Crystal & Space group & Theory & Result & lab value \\
\hline
Mo$_{4}$S$_{3}$Se$_{4}$Te & Cm, monoclinic & r2SCAN+D3(BJ) & electron effective mass m* 0.68 m_e & - \\
FeB$_{4}$ & Pnnm, orthorhombic & DFT-PBE & a 4.523 angstrom; b-axis length 5.283 angstrom; lattice parameter c 3.003 angstrom; density 4.585 g/cc; nearest-neighbor distance averaged over all atoms 1.765 angstrom & a = 4.579, b = 5.298, c = 2.999 Å (orthorhombic Pnnm, single crystal X-ray diffraction, on the paper's own axes) \\